We ran DFT (r2SCAN) on a zinc hexafluorozirconate(01-12) slab (space group R-3, rhombohedral) (remark: may be polar) and found that its specific surface energy is 1.82 J m-2.
We ran DFT (r2SCAN) on the (104) surface plane of Fe-Pt compound Fe<sub>5</sub>Pt<sub>3</sub> (space group P4/mmm, tetragonal) and found that its specific surface energy is 1.92 J m-2.
We ran DFT (r2SCAN) on an ordered Hf<sub>0.5</sub>Zr<sub>2.5</sub>Si<sub>2</sub>(130) slab (space group P4/m, tetragonal) and found that its specific surface energy is 2.16 J m-2.
We ran HSE06+D3 on ZrSe<sub>15</sub>O<sub>32</sub> (space group Cm, monoclinic) and found that its calculated E<sub>g</sub> (with SOC) is 4.77 eV, its mass density is 4.33 g/cm3 and its formation energy with respect to competing phases is 47 meV/atom.
When BaCaHgTe<sub>3</sub> (barium calcium mercury telluride) (space group Cmcm, orthorhombic) is calculated with r²SCAN+rVV10, the total magnetic moment per atom is 0.00 Bohr magnetons per atom.
When a neutral zinc vacancy in ZnIn<sub>2</sub>SnAs<sub>4</sub> (zinc indium tin arsenide) (space group I-42m, tetragonal) is calculated with r²SCAN+rVV10, the vacancy-induced change in total magnetic moment is 0.00 Bohr magnetons.
When the (210) surface of NbIrSi (space group Pnma) is calculated with DFT (r2SCAN) (remark: on (210), O next to Nb, H to Ir), the adsorption energy ΔE<sub>ads</sub> of H<sub>2</sub>O dissociated into neighboring fragments, calculated with r2SCAN is -1.84 eV.
We ran DFT (r2SCAN) on Sc<sub>4</sub>As<sub>3</sub>Se (space group Cmmm, orthorhombic) and found that its average volume per atom is 20.4 Å³ per atom.
As measured, LiI (P63mc) has an optical gap of 6.12 eV (film, exciton spectrum). We ran DD-r²SCANH with spin-orbit coupling on wurtzite lithium iodide and found that its calculated bandgap is 6.56 eV.
When Ir<sub>3</sub>S<sub>8</sub> (iridium sulfide) (space group R-3, rhombohedral) is calculated with r²SCAN+rVV10, the largest atom-resolved magnetic moment is 0.21 Bohr magnetons, the magnetization is 0.00 T and the magnetic energy difference ΔE = E<sub>other</sub> − E<sub>FM</sub> (lowest-energy other order) is -17 meV per magnetic atom.
We ran r²SCAN+rVV10 on ordered In<sub>0.5</sub>Ga<sub>1.5</sub>O<sub>3</sub> (space group P-1, triclinic) and found that its average volume per atom is 11.3 Å³ per atom.
When KAlTe2 (space group I4/mcm) is calculated with HISS, the calculated bandgap energy E<sub>g</sub> from HISS is 2.76 eV and the calculated difference between the lowest direct and fundamental band gaps (E<sub>dir</sub> − E<sub>g</sub>) in HISS is 0.10 eV.
In experiments on CaTiO3 (Pnma), the band gap is 3.5 eV (powder). When tetragonal calcium titanate perovskite is calculated with hybrid DFT (HSE06), the calculated bandgap is 3.88 eV.
When VPt<sub>4</sub>Cu<sub>4</sub>La<sub>16</sub>Ba<sub>7</sub>O<sub>40</sub> (space group C2, monoclinic) is calculated with r²SCAN+U (remark: the magnetic order is undecided), the total magnetic moment per atom is 0.01 Bohr magnetons per atom.
We ran hybrid DFT (HSE06) on double perovskite MgLa<sub>2</sub>GeO<sub>6</sub> and found that its calculated direct band gap is 6.10 eV.
When a Tm<sub>4</sub>AsS<sub>3</sub>(100) slab (space group Cmmm, orthorhombic) is calculated with r²SCAN+rVV10, the specific surface energy is 0.90 J m-2.